First-principles data

* cubic Hf3SnO8 (P-43m): PBE0 theoretical smallest direct gap 6.551 eV
* trigonal ordered In0.5Ga0.5S0.75Se0.25 (P3m1), +1.5% biaxial strain in the (0001) plane: HSE06@PBE theoretical smallest direct gap 1.288 eV
* Ba2BiTaO6 (R-3): PBEsol theoretical smallest direct gap 2.516 eV [measured: Ba2BiTaO6 (R-3): band gap 3.2 eV (film, 40 nm, optical absorption)]
* hexagonal ordered GaSe0.5S0.5 (P-6m2): HSE06 theoretical smallest direct gap 1.988 eV
* InGaAl2Se6 (Cm), +1.2% biaxial strain in the (001) plane: HSE06@PBE theoretical smallest direct gap 2.070 eV
* trigonal Ge2As2Te5 (P-3m1): HSE06 theoretical smallest direct gap 0.622 eV
* cubic PbCaZrSnO6 (F-43m): HSE06 theoretical smallest direct gap 4.785 eV
* wurtzite GaP: GW (G0W0@PBE) theoretical smallest direct gap 2.020 eV [measured: GaP (P63mc): band gap 2.19 eV (nanostructure, film, 10 K, photoluminescence excitation)]
* Ba2ZrSnO6 (P4/mmm), at 6 GPa: PBE theoretical smallest direct gap 3.607 eV [measured: BaZr0.5Sn0.5O3 (alloy, Pm-3m) at ambient pressure: band gap 4.2 eV (UV-vis diffuse reflectance at room temperature)]
* orthorhombic ScPb2TaO6 (Amm2): HSE03 theoretical smallest direct gap 3.763 eV
* tetragonal ordered Sc0.25Ga0.5Al0.25N (P-42m), at 12 GPa: GW (G0W0@PBE) theoretical smallest direct gap 4.491 eV
* trigonal GeSi5C6 (P3m1): PBE theoretical smallest direct gap 3.116 eV
* monoclinic ordered Sn0.4Si0.6 (Cm), +1% biaxial strain in the (001) plane: PBE0@PBE theoretical smallest direct gap 1.403 eV
* Ca4SbBiO (I4mm): WC theoretical smallest direct gap 1.174 eV
* trigonal Sc2GaN3 (P-3m1): HSE06 theoretical smallest direct gap 3.211 eV
* tetragonal ordered SrHf0.5Zr0.5O3 (I4/m), +1.6% biaxial strain in the (001) plane, other dimensions held: HSE06 theoretical smallest direct gap 5.430 eV
* cubic Sr2Si (Fm-3m): PBE0@PBE theoretical smallest direct gap 1.435 eV
* LiCl (P63mc): GW (G0W0@LDA) theoretical smallest direct gap 8.878 eV [measured: LiCl (NaCl structure, Fm-3m): band gap 9.4 eV]
* cubic Li2NaSb (Fm-3m), on the lattice of Li2NaBi: LDA theoretical smallest direct gap 1.565 eV
* monoclinic SnPtS4 (P2/m), -2.25% biaxial strain in the (001) plane, other dimensions held: r2SCAN theoretical smallest direct gap 1.133 eV
* cubic SrF2 (Fm-3m): HSE06@PBE theoretical smallest direct gap 9.175 eV
* tetragonal CoF2 (P42/mnm): PBE theoretical smallest direct gap 0.658 eV
* monoclinic TiGe2O6 (C2), on the lattice of TiSi2O6: r2SCAN theoretical smallest direct gap 4.800 eV
* trigonal ordered In0.5Al0.5Sb (P3m1), +1% biaxial strain in the (0001) plane, other dimensions held: HSE06 theoretical smallest direct gap 0.919 eV